HSE06 run on Mg8SeTe7 (Fmm2), -1.5% biaxial strain in the (100) plane finished: unit cell dimension a = 9.168 angstrom, lattice constant b = 17.82 angstrom, cell parameter along the c axis = 12.58 angstrom, mass per unit volume = 3.771 g/cm^3, average distance from each atom to its closest neighbor = 2.714 angstrom, shortest center-to-vertex distance in the Se coordination polyhedron = 2.584 angstrom
rev-vdW-DF2 run on AsSe (arsenic monoselenide) (P21/c, no. 14), under 4 GPa pressure finished: average volume per atom = 22.5 Å³/atom [measured: AsSe (P21/c) at ambient pressure: volume = 26.63 Å³/atom (diffraction)]
PBEsol run on antifluorite K2ReCl6 (Fm-3m) (remark: not the ground state) finished: formation energy from the elements = -1.31 eV per atom [measured: formation enthalpy = -1310.4 kJ/mol (298 K)]
HSE06+D3(BJ) run on MoReS2Te2 (Cm, no. 8), [001], [010] shear strain component = +3.6% finished: near-Fermi-level density of states (DOS, window half-width ≈ 0.4 eV) = 0.161 states/eV per atom